DFT results

Task: estimate the MEAM (force field) result for β-MnNi (uniaxially strained by +3% along [001]).
Answer: volume 11.6 Å³ per atom
When unstrained MnNi (Pm-3m) is measured, the volume is 13.23 Å³/atom (diffraction).

Task: estimate the DFT (PBEsol) result for Zr3InN (zirconium indium nitride) (Pm-3m).
Answer: volume 17.8 Å³ per atom